Benchmark for ReSe2Cl12 (Fdd2)

Volume
- calculated, r²SCAN+rVV10: 25.32 Å³/atom
- expt.: 26.17 Å³/atom (diffraction)